DFT results

We ran PBEsol on Cu2CdSnO4 (space group C2/m) (-2% biaxial strain in the (001) plane) and found that its out-of-plane strain normal to (001) is 2.229 %.
We ran r2SCAN on TaNb5C2N4 (space group C2/m) (+0.8% biaxial strain in the (010) plane) and found that its lattice parameter along the a axis is 16.50 Å, its b-axis lattice constant is 3.107 Å, its lattice constant c is 5.480 Å, its ρ$_{calc}$ is 9.092 g/cm3, its ⟨d$_{NN}$⟩ is 2.191 Å and its d$_{min}$(C–first shell) is 2.169 Å.
When 1T-hafnium diselenide (+1.5% shear strain between [11-20] and [0001]) is calculated with PBE+D3(BJ), the calculated electronic band gap is 0.25 eV. Experimentally, unstrained HfSe2 (P-3m1) has a band gap of 1.1 eV.
We ran r2SCAN on titanium orthosilicate (space group P2, #3) (-2.4% uniaxial strain along [010]) and found that its distance from O to its farthest first-shell neighbor is 1.816 Å and its average transverse strain is 0.084 %.
When Ge$_2$ZrHfO$_6$ (space group Pmm2, #25) is calculated with PBEsol, the ρ$_{calc}$ is 6.228 g/cm3, the ⟨d$_{NN}$⟩ is 2.046 Å, the lattice parameter along the a axis is 3.996 Å, the b-axis lattice constant is 7.997 Å, the lattice constant c is 4.263 Å and the mean first-shell distance at the Hf site is 1.919 Å.
We ran PBE on Au$_4$PbGeP$_4$ (space group Amm2, #38) and found that its formation enthalpy is -0.10 eV atom⁻¹.
When MoWS$_4$ (space group C2/m, #12) (-0.5% biaxial strain in the (100) plane) is calculated with MACE-MPA-0+D3(BJ) (machine-learned potential), the E$_{strain}$ is 0.983 meV per atom and the average in-plane normal stress (+ tensile, − compressive) is -1.769 GPa.
We ran PET-OMat-S (machine-learned potential) on Mg$_{14}$ZnIn (space group Amm2, #38) and found that its cell volume per atom is 22.2 A^3/atom.
When MgZnF$_4$ (space group Cmmm, #65) (+4.5% shear strain between [010] and [001]) is calculated with LDA, the E$_{strain}$ is 2.960 meV per atom and the shear stress is 1.969 GPa.
When RuCoSi$_4$ (space group P4/mmm, #123) is calculated with MACE-MPA-0 (machine-learned potential), the C$_{44}$ is 83.94 GPa.
When scandium aluminate (space group R$\bar{3}$c, #167) is calculated with r2SCAN, the cell volume per atom is 9.4 A^3/atom. As measured, ScAlO3 (Pnma) has a volume of 9.30 Å³/atom (293 K, diffraction).
When Ag$_3$In$_4$ (space group I4/mmm, #139) (+1.5% uniaxial strain along [001]) is calculated with r2SCAN+D3(BJ)-ATM, the cell volume per atom is 21.6 A^3/atom.
We ran PBE on W$_6$PdZn (space group P4/mmm, #123) and found that its cell volume per atom is 15.7 A^3/atom.
We ran PBEsol on W$_3$Re (space group R$\bar{3}$m, #166) and found that its lattice parameter along the a axis is 8.864 Å, its lattice constant c is 2.723 Å, its ρ$_{calc}$ is 19.84 g/cm3 and its ⟨d$_{NN}$⟩ is 2.715 Å.
When FeCoNi (space group Imm2, #44) (on the lattice of FeCoPt) is calculated with PBEsol, the ⟨d$_{NN}$⟩ is 2.570 Å and the average distance from the Ni site to its 12 nearest neighbors is 2.605 Å.
When MgZn$_3$O$_4$ (space group P3m1, #156) (+1.6% biaxial strain in the (0001) plane, other dimensions held) is calculated with HSE06@PBE, the calculated direct band gap is 2.919 eV. As measured, MgZn3O4 (alloy, P63mc) has a band gap of 3.83 eV (film, optical absorption).
We ran PET-OMat-S (machine-learned potential) on Li2TiSiO5 (space group P4/nmm) (+1.5% biaxial strain in the (001) plane) and found that its cell volume per atom is 10.5 A^3/atom.
When MoSiC$_2$ (space group P3m1, #156) is calculated with r2SCAN, the formation enthalpy is 0.21 eV atom⁻¹.
When SrGdO$_2$Br (space group Cmcm, #63) is calculated with PBE+U, the formation enthalpy is -3.22 eV atom⁻¹.
When CdCu$_3$O$_4$ (space group Pm$\bar{3}$m, #221) is calculated with PBEsol, the cell volume per atom is 10.3 A^3/atom.
We ran PBE on B1 potassium fluoride (at 4 GPa) and found that its effective mass of electrons is 0.54 mₑ.
We ran PW91 on NbMo3N4 (space group P-6m2) and found that its density of states at the Fermi level is 0.327 states/eV per atom.
We ran PBE0@PBE on SnC$_3$ (space group P$\bar{4}$m2, #115) (-1.6% uniaxial strain along [001]) and found that its calculated direct band gap is 2.086 eV.
We ran PET-MAD-S 1.6 (machine-learned potential) on orthorhombic Ti2MoCN2 (space group Imm2, orthorhombic) and found that its lowest zone-center optical phonon frequency (negative if imaginary) is 107.4 cm-1.